First-principles data

Compound	Space group	System	Theory	Atomic volume [Å³/atom]	measured
delta-LiV2O5	Cmcm	-	MACE-MPA-0 (machine-learned potential)	13.3	volume 12.53 Å³/atom (diffraction)
CoNi2CuAl4	Pmmm	-0.75% uniaxial strain along [001]	DFT (PBEsol)	11.9	-
TaWGe4	Cmmm	-	DFT (PBE)	16.0	-
Cd (cadmium)	I4/mmm	-	DFT (PBEsol)	21.4	Cd (P63/mmc): volume 21.59 Å³/atom (diffraction)
Cu5Ni4Co	P-6m2	ε_biax = -2.25% in the (0001) plane	EAM (force field)	11.1	-
Sb2Se3 (antimony triselenide)	Pnma	ε_biax = +1.5% in the (100) plane	PET-OMat-S+D3(BJ) (machine-learned potential)	26.9	unstrained Sb2Se3 (Pnma): volume 26.92 Å³/atom (diffraction)
wurtzite cadmium telluride	P6_3mc	ε_[1-100] = +1%, uniaxial	bond-order (force field)	34.2	unstrained CdTe (F-43m): volume 34.01 Å³/atom (diffraction)
HfTiSr2O6	Amm2	ε_biax = -2% in the (001) plane	PET-OMAD-S+D3(BJ) (machine-learned potential)	12.4	-